defect chalcopyrite zinc gallium telluride [I-4, tetragonal] | DFT-r2SCAN | calculated direct band gap: 1.585 eV [experimental value: band gap 1.35 eV (defect chalcopyrite, 298 K, structure assignment uncertain)]
MgZnO2 [P4/mmm, tetragonal], biaxially strained by +2.4% in the (001) plane | GW (G₀W₀@PBE) | calculated direct band gap: 4.279 eV [experimental value: MgZnO2 (alloy, P63mc): band gap 4.5 eV (film)]